First-principles data

orthorhombic Ta2NbC3 [No. 71], sheared by +1.8% between the [100] and [010] axes | DFT-LDA | computed band gap 0.0 eV
tetragonal ordered In0.5Ga0.5N [No. 115], (001) plane strained biaxially by +1%, remaining dimensions unchanged | DFT-LDA | computed band gap 0.3 eV; vs experiment: In0.5Ga0.5N (alloy, wurtzite, P63mc): band gap = 1.75 eV (film, 295 K, optical absorption)
trigonal MgCdZn2O4 [No. 156], external pressure of 16 GPa | HSE06@PBE | computed band gap 2.1 eV
trigonal Cu2InScO4 [No. 164] | HSE06 hybrid DFT | computed band gap 1.5 eV
Cd2HgSeTe2 [P3m1] | HSEsol | computed band gap 0.6 eV
GeGa2Te4, 2D sheet | HSEsol | computed band gap 0.0 eV
As2Se3, 2D sheet | HSE06@PBE | computed band gap 2.1 eV
trigonal ordered Mg0.5Cd0.5Se [No. 156], (11-20) biaxial strain, ε = +1.5% | PBE+D4 | computed band gap 1.2 eV
A-type La2O3 | DFT-LDA | computed band gap 3.7 eV; vs experiment: band gap = 5.8 eV (hexagonal)
Hf2Ti2VN5 [C2/m] | r2SCAN meta-GGA | computed band gap 0.0 eV
orthorhombic RuCoPdNi [No. 47] | PBE+D2 | computed band gap 0.0 eV
cubic Sr2ZrTiO6 [No. 225] | r2SCAN0 | computed band gap 5.1 eV
B1 PbS, uniaxial strain ∥ [001]: +2.4% | GW (G0W0@PBE) | computed band gap 0.7 eV; vs experiment: unstrained PbS (Fm-3m): band gap = 0.41 eV (direct)
monoclinic Ta2W3Ge5Si5 [No. 8], uniaxial strain ∥ [010]: -3.6% | DFT-LDA | computed band gap 0.0 eV
monoclinic AuTeI [No. 14], (010) biaxial strain, ε = +3% | PBE0@PBE | computed band gap 2.0 eV; vs experiment: unstrained AuTeI (P21/c): optical gap = 0.9 eV (approximate value, spectral reflectance)
InS [R3m] | HSE06@PBE | computed band gap 1.6 eV; vs experiment: InS (orthorhombic, Pnnm): band gap = 2.07 eV (4.2 K)
delta3-MoN, (0001) biaxial strain, ε = +2% | rev-vdW-DF2 | computed band gap 0.0 eV; vs experiment: unstrained MoN (P63mc): band gap = 0 eV (a metal, no gap)
orthorhombic SnGeHf2O8 [No. 35], external pressure of 6 GPa | r2SCAN meta-GGA | computed band gap 3.1 eV
trigonal MoReSn2S8 [No. 156], (0001) biaxial strain, ε = +1.5% | DFT-LDA | computed band gap 0.0 eV
tetragonal Sr2TiSnO6 [No. 87], external pressure of 4 GPa | HSE06 hybrid DFT | computed band gap 4.7 eV
tetragonal SrCuZnGe2 [No. 119], (001) plane strained biaxially by +1.5%, remaining dimensions unchanged | DFT (PBEsol) | computed band gap 0.0 eV
3C-SiC [No. 216] | WC | computed band gap 1.3 eV; vs experiment: band gap = 2.4 eV (3C, 300 K)
Bi3In2GaSe6Te3, 2D sheet | DFT (PBEsol) | computed band gap 0.7 eV
trigonal PbZnSSe [No. 156] | vdW-DF2 | computed band gap 0.9 eV